First-principles data

Ru5Rh7 [No. 10], neutral Ru vacancy (VRu) (next to 6 Rh and 6 Ru), 24-atom cell | r²SCAN | mean radial shift ⟨Δr⟩ of the defect's first neighbours (negative if inward) -0.034 Å | maximum displacement of a host atom from its unrelaxed position 0.046 Å
FeB [I41/amd] | GGA-PBEsol | net spin moment 0.65 μ_B/atom [lab value: FeB (Pnma): saturation moment per atom 0.549 μB (powder, magnetometry)]
CrPtNi3 [No. 12], (010) slab, 3.6 Å film | r²SCAN | density of states within about 0.2 eV of the Fermi energy 1.592 states/eV per atom
La2CoAg [No. 11], (010) slab, 8.9 Å film | HSE | work function Φ 2.63 eV
CuPd7Ag10 [No. 2], close pair | GGA-PBEsol | density of states within about 0.4 eV of the Fermi energy 0.415 states/eV per atom | defect pairing energy (negative when pairing is favourable) 0.049 eV
AgAl7 [R-3m], neutral Al vacancy (site 2 of 4), 32-atom cell, Ag-rich | r²SCAN | formation energy 0.88 eV
InAlO3 [No. 62] | rSCAN (remark: doubtful: it includes the strain energy of another functional's geometry) | formation energy per atom -2.60 eV atom⁻¹
Pd3In [No. 221], (311) slab, 4.8 Å film | r²SCAN | surface energy 1.50 J/m²
Sn4SbP2 [R-3m], Bi substituting for Sn (6-fold site), 1 in 16 | HSE (remark: doubtful: it includes the strain energy of another functional's geometry) | substitutional energy 0.11 eV
Ni2AuAgSn4 [No. 12], (010) slab, 8.2 Å film | HSE | density of states within about 0.2 eV of the Fermi energy 0.492 states/eV per atom
CoTiRhSe4 [No. 8] | HSE | net spin moment 0.29 μ_B/atom
CuInTe2 [I-42d], Fe substituting for In, 1 in 8 | r²SCAN | net spin magnetization integrated over the cell 5 μB | maximum local spin moment 3.612 μB
Fe5PtPd4 [No. 123] | PBEsol+DMFT | largest local d moment surviving at long times in the paramagnet 2.725 μB | largest equal-time local magnetic moment of any d shell 2.886 μB
GaAl2C [No. 194], (10-10) slab, 7.9 Å film | GGA-PBEsol | surface energy 1.52 J/m²
Ca2YGa6 [No. 191], (10-10) slab, 12.7 Å film | WC (remark: doubtful: it includes the strain energy of another functional's geometry) | surface energy 1.00 J/m²
CaLaCuTe3 [No. 11], (001) slab, 9.6 Å film | vdW-DF | CBM depth below vacuum 3.63 eV